Task: estimate the PET-OMat-S (machine-learned potential) result for the niobium oxide Nb<sub>2</sub>O<sub>5</sub> in I4/mmm, #139 (at 7.5 GPa).
Answer: volume 18.6 Å³ per atom
Experiment gives Nb2O5 (C2/c) at ambient pressure a volume of 11.91 Å³/atom (diffraction).

Q: What does PET-MAD-S 1.6 (machine-learned potential) give for InScBN<sub>3</sub> in P3m1, #156?
A: The volume is 9.9 Å³ per atom.

Task: estimate the MACE-MPA-0 (machine-learned potential) result for the lead yttrium zirconium oxide PbY<sub>2</sub>ZrO<sub>6</sub> in R32, #155.
Answer: volume 15.3 Å³ per atom

Task: estimate the GFN1-xTB (tight binding) result for Al<sub>3</sub>PAs<sub>2</sub> in I-4m2, #119 (+0.75% uniaxial strain along [100]).
Answer: volume 21.6 Å³ per atom

Task: estimate the GGA-PBEsol result for the cadmium mercury telluride CdHg<sub>2</sub>Te<sub>3</sub> in Imm2, #44 (+2.4% biaxial strain in the (001) plane).
Answer: volume 34.9 Å³ per atom

Task: estimate the r²SCAN result for antifluorite Na<sub>2</sub>S.
Answer: volume 22.7 Å³ per atom
Measurements on Na2S (Fm-3m) find a volume of 23.39 Å³/atom (diffraction).

Q: What does PBE+D3(BJ) give for In2Ga6Se5S3 in P3m1?
A: The volume is 24.4 Å³ per atom.

Task: estimate the GGA-PBE result for the yttrium aluminum oxide YAlO<sub>3</sub> in R-3c, #167.
Answer: volume 10.4 Å³ per atom
As measured, YAlO3 (P63/mmc) has a volume of 12.34 Å³/atom (diffraction).

Q: What does PET-OMAD-S (machine-learned potential) give for the tungsten cobalt boride W<sub>2</sub>CoB<sub>2</sub> in Immm, #71?
A: The volume is 10.1 Å³ per atom.
As measured, W2CoB2 (Immm) has a volume of 10.26 Å³/atom (diffraction).

Task: estimate the PBE+U result for In2ScAlO4 in P-3m1.
Answer: volume 13.5 Å³ per atom

Task: estimate the GGA-PBEsol result for PbFCl-type BaFBr.
Answer: volume 24.4 Å³ per atom
When it is measured, the volume is 25.20 Å³/atom (diffraction).

Task: estimate the SevenNet-l3i5 (machine-learned potential) result for the scandium lead tantalum oxide ScPb<sub>2</sub>TaO<sub>6</sub> in Pmm2, #25.
Answer: volume 14.2 Å³ per atom

Q: What does GGA-PBEsol give for the Mg-Bi compound Mg<sub>3</sub>Bi<sub>2</sub> in Pn-3m, #224?
A: The volume is 30.9 Å³ per atom.

Q: What does CHGNet 0.3.0 (machine-learned potential) give for the lead iron niobium oxide Pb<sub>2</sub>FeNbO<sub>6</sub> in P4/mmm, #123 (-2.4% biaxial strain in the (001) plane) (remark: not the ground state)?
A: The volume is 13.0 Å³ per atom.

Task: estimate the vdW-DF result for the lithium chromium oxide Li<sub>2</sub>CrO<sub>2</sub> in P-3m1, #164.
Answer: volume 9.7 Å³ per atom

Task: estimate the GGA-PBEsol result for ordered Ta<sub>0.5</sub>Nb<sub>0.5</sub>P in P-6m2, #187.
Answer: volume 15.7 Å³ per atom